{"formula": "LaY₄Al₂", "sg": "R3̄m, No. 166", "xc": "PET-OMat-S (machine-learned potential)", "bulk modulus B0 [GPa]": 47}
{"formula": "MgZn₅O₆", "sg": "C2/m, No. 12", "xc": "MACE-MPA-0 (machine-learned potential)", "bulk modulus B0 [GPa]": 176}
{"formula": "CoCu₂", "sg": "P6̄m2, No. 187", "xc": "DFT (PBEsol)", "bulk modulus B0 [GPa]": 190}
{"formula": "Sn₂Si₄CGe₅", "sg": "R3, No. 146", "xc": "PET-OMat-S (machine-learned potential)", "bulk modulus B0 [GPa]": 68}
{"formula": "CdIn2SnP4", "sg": "I-42m", "xc": "PET-OMat-S (machine-learned potential)", "bulk modulus B0 [GPa]": 57}
{"formula": "Ca₃PClIBr", "sg": "Pmmm, No. 47", "xc": "HSE06 hybrid DFT", "bulk modulus B0 [GPa]": 37}
{"formula": "Nb₃Cr", "sg": "C2/m, No. 12", "xc": "r2SCAN meta-GGA", "bulk modulus B0 [GPa]": 187}
{"formula": "K₂CdGeSe₄", "sg": "I4̄2m, No. 121", "xc": "DFT (PBEsol)", "bulk modulus B0 [GPa]": 24}
{"formula": "Pb₆S₂SeTe₃", "sg": "C2/m, No. 12", "xc": "PET-MAD-S 1.6 (machine-learned potential)", "bulk modulus B0 [GPa]": 45}
{"formula": "RhPt₂Zn₄", "sg": "I4/mmm, No. 139", "xc": "PET-OMAD-S (machine-learned potential)", "remark": "doubtful: it relaxed to a cell whose proportions differ from the given one's by over 8%", "bulk modulus B0 [GPa]": 155}
{"formula": "FeIr₄Rh₃", "sg": "C2/m, No. 12", "xc": "DFT (PBEsol)", "bulk modulus B0 [GPa]": 318}
{"formula": "Mg₃WO₆", "sg": "R3̄, No. 148", "xc": "PET-OMat-S (machine-learned potential)", "bulk modulus B0 [GPa]": 129}
{"formula": "BaMgS₂", "sg": "Pmmn, No. 59", "xc": "DFT (PBEsol)", "bulk modulus B0 [GPa]": 53}
{"formula": "TiPt4Au4", "sg": "Cm", "xc": "EAM (force field)", "bulk modulus B0 [GPa]": 189}
{"formula": "AgCuAl₂Se₄", "sg": "Amm2, No. 38", "xc": "r2SCAN meta-GGA", "bulk modulus B0 [GPa]": 65}
{"formula": "MgMnIn₄Se₅S₃", "sg": "P1, No. 1", "xc": "PET-OMat-S (machine-learned potential)", "bulk modulus B0 [GPa]": 53}
{"formula": "Co₆Ga₂Al₄ZnIn", "sg": "C2/m, No. 12", "xc": "PET-OMat-S (machine-learned potential)", "bulk modulus B0 [GPa]": 141}
{"formula": "Zn3Cd5S8", "sg": "Pm", "xc": "SevenNet-l3i5 (machine-learned potential)", "bulk modulus B0 [GPa]": 59}
{"formula": "AgCu", "sg": "Cmmm, No. 65", "xc": "DFT (PBEsol)", "bulk modulus B0 [GPa]": 136}
{"formula": "TiIr₂Ga", "sg": "I4/mmm, No. 139", "xc": "PET-OMat-S (machine-learned potential)", "bulk modulus B0 [GPa]": 226}
{"formula": "CaMgCu₄Si₂Se₆Te₂", "sg": "Cm, No. 8", "xc": "PET-OMat-S (machine-learned potential)", "bulk modulus B0 [GPa]": 46}
{"formula": "Ta₂NbHfO₈", "sg": "Pmmm, No. 47", "xc": "SevenNet-0 (machine-learned potential)", "bulk modulus B0 [GPa]": 199}
{"formula": "Hf₂CrN₃", "sg": "I4/mmm, No. 139", "xc": "DFT (PBEsol)", "bulk modulus B0 [GPa]": 248}
{"formula": "Mg2Zn5Hg3S6Se4", "sg": "C2", "xc": "PET-OMat-S (machine-learned potential)", "bulk modulus B0 [GPa]": 54}
{"formula": "Co₂NiAg", "sg": "I4/mmm, No. 139", "xc": "DFT (PBEsol)", "bulk modulus B0 [GPa]": 192}
{"formula": "RbAu3Se2", "sg": "P-3m1", "xc": "r2SCAN meta-GGA", "bulk modulus B0 [GPa]": 15}
{"formula": "CaLaZnIn", "sg": "F4̄3m, No. 216", "xc": "PET-OMAD-S (machine-learned potential)", "bulk modulus B0 [GPa]": 46}
{"formula": "Co₂Cu₂Al", "sg": "R3̄m, No. 166", "xc": "MACE-MPA-0 (machine-learned potential)", "bulk modulus B0 [GPa]": 135}
{"formula": "Ag₂Cr₂TiSe₆", "sg": "P3̄1m, No. 162", "xc": "DFT (PBEsol)", "bulk modulus B0 [GPa]": 71}
{"formula": "ordered InAs₀.₅Sb₀.₅", "sg": "Pmc2₁, No. 26", "xc": "DFT (PBEsol)", "bulk modulus B0 [GPa]": 48}
{"formula": "MnRhP", "sg": "Pnma, No. 62", "xc": "DFT (PBEsol)", "bulk modulus B0 [GPa]": 208, "measured": "MnRhP (P-62m): bulk modulus = 213.5 GPa (high-pressure X-ray diffraction)"}
{"formula": "BaSr₂Ga₂Si₂", "sg": "Immm, No. 71", "xc": "PET-OMat-S (machine-learned potential)", "bulk modulus B0 [GPa]": 39}